* LiCuO (space group I4/mmm): an optimally tuned hybrid with spin-orbit coupling computed electronic band gap 2.73 eV
* ordered Mg$_{0.2}$Zn$_{0.8}$Te (space group P3m1, No. 156): HSE06 with spin-orbit coupling computed electronic band gap 1.98 eV
* Rb$_3$K$_3$Zn$_4$Sn$_3$Se$_{13}$ (space group R3m, No. 160): HSE06+D3 computed electronic band gap 2.27 eV [lab value: Rb3K3Zn4Sn3Se13 (trigonal): band gap = 2.6 eV (single crystal)]
* SrBi2O6 (space group P-31m): DD-r2SCANH with spin-orbit coupling computed electronic band gap 3.99 eV [lab value: optical gap = 2.0 eV (diffuse reflectance)]
* YAlN$_2$ (space group Pmc2$_1$, No. 26): HSE06 computed electronic band gap 2.66 eV
* magnesium tin nitride (space group R$\bar{3}$m, No. 166): HSE06 computed electronic band gap 3.15 eV [lab value: MgSnN2 (alloy, Fm-3m): band gap = 2.3 eV]
* Cu$_2$MgSiSe$_3$S (space group Cm, No. 8): r²SCAN computed electronic band gap 1.46 eV
* SbSe$_2$ (space group C2/m, No. 12): HSE06 computed electronic band gap 1.22 eV
* Rb3GdBr6 (space group C2, monoclinic): r²SCAN computed electronic band gap 3.67 eV
* Ag$_2$TiTe$_3$ (space group C2/m, No. 12): HSE06 with spin-orbit coupling computed electronic band gap 0.58 eV
* Hf$_5$Al$_3$ (space group P6$_3$/mcm, No. 193): r²SCAN computed electronic band gap 0.00 eV
* Mg$_2$ZnS$_3$ (space group Cc, No. 9): HSE06 computed electronic band gap 4.10 eV
* SrRu$_2$O$_8$ (space group R$\bar{3}$, No. 148): r²SCAN computed electronic band gap 0.00 eV
* chalcopyrite copper gallium telluride: HSE06 computed electronic band gap 1.33 eV [lab value: band gap = 1.24 eV (at about 300 K)]
* Ti2CrPd (space group Fm-3m): r²SCAN computed electronic band gap 0.00 eV
* In$_{24}$RuSi$_{11}$S$_{36}$ (space group P1, No. 1): HSE06 computed electronic band gap 0.82 eV
* Pb$_{11}$AuSn$_4$Te$_{16}$ (space group Cm, No. 8), NSP calculation: HSEsol computed electronic band gap 0.00 eV
* orthorhombic bismuth selenide (space group Pnma, No. 62): r2SCAN+rVV10 computed electronic band gap 1.27 eV [lab value: Bi2Se3 (rhombohedral, R-3m): band gap = 0.3 eV (single crystal)]
* Zr$_2$N$_2$Se (space group P6$_3$/mmc, No. 194): r²SCAN computed electronic band gap 0.66 eV
* AgCuCdSiSe$_4$ (space group I$\bar{4}$, No. 82): HSE06 computed electronic band gap 1.72 eV
* MgPd$_6$Si$_4$ (space group P$\bar{6}$m2, No. 187): r²SCAN computed electronic band gap 0.00 eV
* InAsTe (space group Pnma, No. 62): HSE06 computed electronic band gap 0.77 eV
* Sr$_8$Y$_3$Cu$_8$ZrNb$_4$O$_{32}$ (space group Cm, No. 8): r²SCAN computed electronic band gap 0.00 eV
* Y$_7$ZnZr$_8$N$_{16}$ (space group P$\bar{1}$, No. 2): r²SCAN computed electronic band gap 0.00 eV
* Cs$_2$PbTe$_2$ (space group P2$_1$/c, No. 14): HSE06 computed electronic band gap 1.74 eV
* Sr$_2$InRuO$_6$ (space group P2$_1$/c, No. 14): HSE06 computed electronic band gap 2.63 eV
* Ti16Ga8Ge16Si8B (space group Pmm2), no spin: r²SCAN computed electronic band gap 0.00 eV
* Li$_2$BaIn (space group Pmmn, No. 59): r²SCAN computed electronic band gap 0.00 eV
* NaLiS (space group P4/nmm, No. 129): evGW0 computed electronic band gap 5.61 eV
* AgMg2InS4 (space group Pmn21): DD-r2SCANH with spin-orbit coupling computed electronic band gap 3.61 eV
* ordered Mg$_{0.8}$Zn$_{0.2}$Se (space group R3m, No. 160): HSE06 computed electronic band gap 3.06 eV
* Mg$_8$Cd$_8$OTe$_8$Se$_7$ (space group P1, No. 1): DD-r2SCANH with spin-orbit coupling computed electronic band gap 1.61 eV